Calculated properties

When the (100) surface of MgS [P42/mnm] (10.2 Å film) is calculated with vdW-DF-cx, the EA is 3.16 eV.

When InGaSSe(100) surface [Pmn21] (film thickness 7.7 Å) is calculated with PBEsol, the EA is 4.60 eV.

When Si(010) surface [P21/m] (H-terminated 3.8 Å slab) is calculated with r2SCAN, the EA is 2.53 eV.

We ran PBEsol on MgZnSSe(10-10) surface [P63mc] (film thickness 10.4 Å) and found that its EA is 3.86 eV.

We ran r2SCAN on LaBS3(100) surface [P21/m] (film thickness 5.0 Å) and found that its EA is 3.56 eV.

We ran LDA on an ultrathin sheet of TaOI2 [C2/m] (layer count 2) and found that its EA is 4.36 eV.

When AgHg2AlS4(100) surface [I-42m] (film thickness 14.4 Å) is calculated with HISS, the EA is 4.93 eV.

When BeZn3S2Se2(11-20) surface [R3m] (film thickness 9.5 Å) is calculated with PBEsol, the EA is 3.51 eV.

When RbErO2(11-20) surface [R-3m] (film thickness 3.4 Å) is calculated with r2SCAN+SOC, the EA is 1.19 eV.

We ran r2SCAN-L on AuGaSe2(101) surface [I-42m] (film thickness 15.4 Å) and found that its EA is 4.38 eV.

When a neutral gallium-site vacancy (site 5 of 8) in a sheet of Ga4Te2SeS (supercell of 32 atoms) is calculated with TM (remark: doubtful), the EA is 5.28 eV.

We ran HSE06 on BeHg4Te5(010) surface [Cm] (film thickness 4.5 Å) and found that its EA is 3.34 eV.

We ran PBEsol on the (11-20) surface of RbMgCrF6 [P312] (5.2 Å film) and found that its EA is 4.66 eV.

When an ultrathin sheet of Sn2O3 [R-3] (layer count 2) is calculated with optB86b-vdW, the EA is 2.72 eV.

We ran HSEsol on the (010) surface of K2BeO2 [P21/c] (11.5 Å film) and found that its EA is 1.06 eV.

We ran r2SCAN+D3(BJ) on an ultrathin sheet of gamma-InSe (1-layer) and found that its EA is 4.20 eV. As measured, InSe (layered, R3m) has an electron affinity of 4.45 eV (few layers).

When a sheet of SnSe2 is calculated with LDA, the EA is 5.43 eV.

When the (010) surface of Tl2ZrSe3 [P21/m] (4.0 Å film) is calculated with r2SCAN+rVV10, the EA is 3.63 eV.

When FrNa2Bi(010) surface [Pmmn] (film thickness 7.6 Å) is calculated with PBEsol, the EA is 2.57 eV.

When the (100) surface of NaCa3Bi2H [Immm] (9.2 Å film) is calculated with LDA, the EA is 2.81 eV.

We ran r2SCAN+rVV10 on Ni5O8(100) surface [C2/m] (film thickness 9.0 Å) (remark: not the ground state) and found that its EA is 5.02 eV.

We ran LDA on AgInZrTe3(010) surface [P21/m] (film thickness 4.1 Å) and found that its EA is 4.61 eV.

When an ultrathin sheet of TeSe2 is calculated with PBEsol, the EA is 3.85 eV.

We ran r2SCAN on Rb5H3Cl2(010) surface [C2/m] (film thickness 6.5 Å) (remark: doubtful: the cells may differ in a second way, such as a distortion that only some of them made, so their differences needn't come from the stated change) and found that its EA is 0.35 eV.